Calculated properties

formula	symmetry	system	functional	remark	result	experimental value
cubic STO	-	initialized in Pm-3m symmetry	MACE-MPA-0 (machine-learned potential)	-	V/N 12.3 Å^3/atom	volume 11.85 Å³/atom (diffraction)
MnGaAlS4	-	sheet	GGA-PBE	not the ground state	magnetic moment per atom 0.64 Bohr magnetons per atom	-
TaSSe	P6₃mc, no. 186	pressure: 1 GPa	r2SCAN+D3(BJ)	-	length of lattice vector a 3.374 Å; lattice parameter c 12.44 Å; density 7.906 g/cm^3; mean NN distance 2.504 Å	-
zincblende gallium bismuthide	-	(110) plane strained biaxially by -3%	PET-MAD-S 1.6 (machine-learned potential)	-	energy relative to the unstrained structure 17.04 meV atom⁻¹; mean in-plane normal stress in the tension-positive convention -2.986 GPa	-
ordered Hf₀.₅Ti₀.₅O₂	I4₁/amd, no. 141	using the HfSiO₄ cell parameters	GGA-PBE	-	min. optical phonon freq. at Γ (imag. as negative) -119.6 1/cm; average ε∞ 4.921; mean long-wavelength refractive index 2.218; double refraction (ne − no) 0.169	Hf0.5Ti0.5O2 (orthorhombic, Pbcn): refractive index 2.08 (film, at 550 nm, as deposited, XPS Hf:Ti 0.48:0.52)
TaAlMg₂O₆	Fm3̄m, no. 225	-	AM05	-	V/N 10.9 Å^3/atom	-
NiFeB₂	Amm2, no. 38	+0.75% shear deformation between [001] and [010]	vdW-DF2	-	magnetic moment per atom 0.29 Bohr magnetons per atom	-
GeSnS₂Se₂	P3m1, no. 156	-	GGA-PBEsol	doubtful: it includes the strain energy of another functional's geometry	ΔHf -0.28 eV per atom	-